Simulation summary

Task: estimate the HSE06 result for ordered GaSe₀.₅S₀.₅ in P3m1, No. 156.
Answer: calculated widest gap in the density of states around E_F 2.026 eV and calculated E_LUMO − E_HOMO 2.026 eV

Q: What does r2SCAN give for RbO3I in R3m?
A: The total (electronic + ionic) dielectric constant is 7.5.

Q: What does vdW-DF-C09 give for a 2D sheet of SnTiHf₂S₈?
A: The EA is 5.62 eV.

Task: estimate the r2SCAN result for SnGe₂O₆ in C2, No. 5.
Answer: calculated energy gap 3.34 eV

Q: What does r2SCAN give for C14 HfAl2 in P63/mmc?
A: The unit cell dimension a is 5.228 Å and the c-axis length is 8.662 Å.
Experiment gives it a = 5.25, c = 8.68 Å.

Task: estimate the PW91 result for the (001) surface of In in I4/mmm (6.9 Å film).
Answer: workfunction 4.09 eV
In experiments on In (I4/mmm), the work function is 4.09 eV (polycrystal, photoelectric effect).

Q: What does HSE06@PBE give for alpha-germanium monotelluride (at a (0001) biaxial strain of +1%)?
A: The calculated widest gap in the density of states around E_F is 0.699 eV and the calculated E_LUMO − E_HOMO is 0.699 eV.
When unstrained GeTe (R3m) is measured, the optical gap is 0.5 eV.

Q: What does PBEsol give for AlGaInAs₃ in P3m1, No. 156?
A: The mean atomic volume is 24.6 Å^3/atom.

Task: estimate the HSE06 result for rutile titania in P4₂/mnm, No. 136.
Answer: calculated widest gap in the density of states around E_F 3.385 eV and calculated E_LUMO − E_HOMO 3.385 eV
Experiment gives TiO2 (P42/mnm) a band gap of 3.02 eV (rutile, direct).

Q: What does PBE+D4 give for a (112̄0)-oriented surface of tellurium trioxide (TeO₃) in R3̄c, No. 167 (slab thickness = 7.6 Å)?
A: The EA is 8.32 eV.

Task: estimate the r2SCAN+rVV10 result for Au in Fm-3m.
Answer: N(E) within ~0.4 eV of E_F 0.288 states/eV per atom, isotropically averaged Drude plasma energy 9.158 eV and ρ × λ (directional average) 8.460 10⁻¹⁶ Ω m²
When it is measured, the plasma energy is 8.6 eV (Drude fit to optical data).

Q: What does optB88-vdW give for As₃N₅ in Imm2, No. 44?
A: The calculated energy gap is 1.03 eV.

Q: What does PET-MAD-S 1.6 (machine-learned potential) give for MoW₆N₇ in P6̄m2, No. 187?
A: The ΔE_f is -0.23 eV/atom.

Q: What does PBE give for the (11-20) surface of HfZrVN3 in P3m1 (9.5 Å film) (remark: doubtful)?
A: The workfunction is 3.22 eV.

Task: estimate the PBEsol result for TiHfMgO₅ in C2/m, No. 12 (remark: doubtful).
Answer: average electron effective mass 3.25 m0

Task: estimate the optB88-vdW result for a (001)-oriented surface of molybdenum (Mo) in Im3̄m, No. 229 (slab thickness = 12.6 Å) (remark: doubtful: it includes the strain energy of another functional's geometry).
Answer: γ_surf 3.31 J/m2
As measured, Mo (bcc, Im-3m) has a mean surface energy of 2.2 J/m².